At the MEAM (force field) level, AlN (space group Fm-3m) (under uniaxial strain of +1% in the [111] direction) shows a strain energy of 1.616 meV/atom and an applied uniaxial stress (σ > 0 for tension) of 6.025 GPa.
At the DFT-PBEsol level, RbGaH4 (space group I-4m2) (+4.5% shear strain between [001] and [110]) shows a mean nearest-neighbour (NN) spacing of 1.829 Å, a smallest first-neighbour distance of hydrogen of 1.627 Å and a first-shell H bond distance (max.) of 1.629 Å.
According to DFT-PBEsol, GaAl3P3As (space group R3m) (under uniaxial strain of +1% in the [0001] direction) has a V/N of 21.1 Å3/atom.
According to rev-vdW-DF2, WMoSeTe3 (space group P3m1) (+0.75% shear strain between [11-20] and [1-100]) has a mean nearest-neighbour (NN) spacing of 2.671 Å, a smallest first-neighbour distance of molybdenum of 2.717 Å and a first-shell Mo bond distance (max.) of 2.725 Å.
At the PET-OMat-S (machine-learned potential) level, SnGe9 (space group Imm2) shows a heat of formation of 0.02 eV atom⁻¹.
At the DFT-PBEsol level, Ti2AgAl (space group P4/mmm) (remark: doubtful: it includes the strain energy of another functional's geometry) shows a heat of formation of -0.21 eV atom⁻¹.
At the GLLB-SC level, Zr3TiO8 (space group C222) shows a calculated band-gap energy of 5.49 eV.
At the DFT-PBE level, LiBiTi2O6 (space group R3) ((0001) in-plane biaxial strain of +2%) (remark: doubtful) shows a directionally averaged hole effective mass (harmonic mean) of 2.477 m_0.
According to DFT-PBEsol, ZnRuP2 (space group R3m) ((0001) in-plane biaxial strain of +2.4%) has a cell length a of 3.811 Å, a cell parameter along the c axis of 17.94 Å, a D_calc of 5.042 g/cm³, a mean nearest-neighbour (NN) spacing of 2.266 Å, a smallest first-neighbour distance of zinc of 2.334 Å and a first-shell Zn bond distance (max.) of 2.414 Å.
According to PBEsol0, LuNbO4 (space group P-4m2) (at the lattice parameters of ScNbO4) has a calculated lowest direct bandgap of 4.240 eV.
At the DFT-PBEsol level, AgAuF4 (space group I4/mcm) ((001) in-plane biaxial strain of +1%) shows a V/N of 14.7 Å3/atom. In experiments on unstrained AgAuF4 (I4/mcm), the volume is 15.12 Å³/atom (diffraction).
According to DFT-r2SCAN, a two-dimensional structure of MnBr2 (biaxially strained in plane by +1%) has a net spin moment of 1.67 μ_B/atom.
According to DFT-HSE06, CuSbBr4 (space group P2/m) (at 1 GPa) has a calculated lowest direct bandgap of 2.002 eV.
According to PBE0, Zn5S4Se (space group I-4m2) has a calculated band-gap energy of 3.72 eV.
At the PBE+D3 level, a sheet of TlGaTe2 (remark: doubtful) shows a conduction band minimum below the vacuum level of 4.25 eV.
According to DFT-PBEsol, Cs2CdSnBr5Cl (space group Amm2) (2 GPa) (remark: doubtful: the gap is so narrow that the bands may be inverted) has a m_e* of 0.27 m_0.
At the rVV10 level, In2Ge2O5 (space group P-3m1) shows a lowest optical phonon frequency at Γ (imaginary shown as negative) of -183.5 cm⁻¹.
According to r²SCAN+rVV10, GeHfN2 (space group R-3m) has a V/N of 12.6 Å3/atom.
According to revTPSS, PtCuAl4 (space group P4/mmm) (remark: doubtful: it includes the strain energy of another functional's geometry) has a heat of formation of -0.27 eV atom⁻¹.
According to LDA+U, a two-dimensional structure of CdO has a calculated band-gap energy of 0.00 eV.
According to DFT-PBEsol, Co2PtNiAl4 (space group P4/mmm) has a V/N of 12.1 Å3/atom.
According to DFT-PBEsol, AuIn2Sn2Sb (space group R3m) ((0001) in-plane biaxial strain of +1.2%) has a DOS within ~0.2 eV of E_F of 0.435 states/eV per atom and a mean biaxial stress (tension positive) of 0.548 GPa.
According to DFT-PBEsol, a sheet of WSSe (-2.4% biaxial strain in its plane) has a lowest optical phonon frequency at Γ (imaginary shown as negative) of 203.8 cm⁻¹.
According to PET-OMAD-S (machine-learned potential), In3Ga2N5 (space group R3m) (remark: without LO-TO splitting) has a maximum zone-center phonon frequency (no LO-TO splitting) of 674 cm⁻¹.
According to DFT-HSE06, HfTiZr2O8 (space group P-1) (+1.5% biaxial strain in the (001) plane) has a calculated band-gap energy of 3.99 eV.
According to PET-OMat-S (machine-learned potential), LaB2C2 (space group P4/mbm) ((001) in-plane biaxial strain of -1%) has a strain energy of 3.844 meV/atom and a mean biaxial stress (tension positive) of -5.532 GPa.
According to DFT-PBE, anti-Ruddlesden-Popper Sr4P2O has a heat of formation of -1.55 eV atom⁻¹.
According to DFT-PBE, Nb4BPTe2 (space group P-3m1) has a heat of formation of -0.48 eV atom⁻¹.
According to PBE+U, K4SbNiO5 (space group Cm) has a largest atomic spin magnetic moment of 1.890 μB.
At the PET-MAD-S 1.6 (machine-learned potential) level, GeScGaTe4 (space group R3m) (remark: doubtful: it includes the strain energy of another functional's geometry) shows a heat of formation of -0.59 eV atom⁻¹.
At the DFT-PBEsol level, a two-dimensional structure of ZnSnBr6 (remark: doubtful) shows a directionally averaged hole effective mass (harmonic mean) of 0.885 m_0.
According to DFT-PBE, WMoN2 (space group Pmm2) has a DOS within ~0.2 eV of E_F of 0.531 states/eV per atom and a mean carrier speed at the Fermi energy of 5.363 10⁵ m/s.